Computed values

GFN1-xTB (tight binding) gives InP (Cmc21) a mean atomic volume of 26.7 Å³/atom. In the lab, InP (F-43m) shows a volume of 25.27 Å³/atom (diffraction).

rVV10 predicts that Ga4SeS5 (Cm) has an effective mass of electrons of 0.14 m_e.

PBEsol predicts that NbAg4 (I4/m) (-3% equibiaxial strain in (001)) has a lowest zone-centre optic mode frequency (negative when imaginary) of 121.6 cm^-1.

SOGGA predicts that Ti2Mo2N3 (C2/m) has a near-Fermi-level density of states (DOS, window half-width ≈ 0.2 eV) of 0.507 states/eV per atom.

CAM-B3LYP gives In4Al3As2Bi5 (R3m) a mean atomic volume of 32.4 Å³/atom.

LDA gives TiPt2In (Fm-3m) (constrained to the TiNi2In lattice) a lowest zone-centre optic mode frequency (negative when imaginary) of 108.3 cm^-1.

PBEsol predicts that ErMnCo4 (F-43m) has a magnetization M of 2.03 Bohr magnetons per atom.

TASK gives SrCuBiSe3 (P21/m) a calculated bandgap energy of 1.31 eV.

PBEsol predicts that InGaAl4P2As4 (Cm) (+1% equibiaxial strain in (100)) has a mean atomic volume of 23.1 Å³/atom.

HSE06+D3(BJ) predicts that AuAlS2 (Ibam) has a calculated bandgap energy of 2.07 eV.

PBEsol predicts that Mg2Cd2SeS3 (P1) has a mean atomic volume of 23.4 Å³/atom.

r2SCAN predicts that CdHg3ZnSe5 (Imm2) (at 8 GPa) (remark: without LO-TO splitting) has a top zone-centre optical mode of 246 cm^-1.